Computed values

BaPd$_5$Bi$_3$ [Cmcm, No. 63] was studied in r2SCAN, where its volume equals 23.4 Å³/atom.

Within r2SCAN, Na$_2$AgYF$_6$ [P2$_1$/c, No. 14] is found to have a volume of 15.1 Å³/atom.

Ca$_2$LaIr$_2$ [Immm, No. 71] was studied in r2SCAN, where its volume equals 24.3 Å³/atom.

Sc$_5$ZrAu$_4$ [P4/mmm, No. 123] was studied in r2SCAN, where its volume equals 20.3 Å³/atom.

TiFePt2 [I4/mmm] was studied in r2SCAN, where its volume equals 14.4 Å³/atom.

Bi$_3$MnO$_6$ [Cmc2$_1$, No. 36] was studied in r2SCAN+U, where its volume equals 14.9 Å³/atom.

In experiments on C4H4N2O3 (P21/c), the volume is 10.14 Å³/atom (150 K, diffraction). C4H4N2O3 [P21/c] was studied in r2SCAN+rVV10, where its volume equals 9.8 Å³/atom.

VAl10 [Fd-3m] was studied in r2SCAN, where its volume equals 16.7 Å³/atom.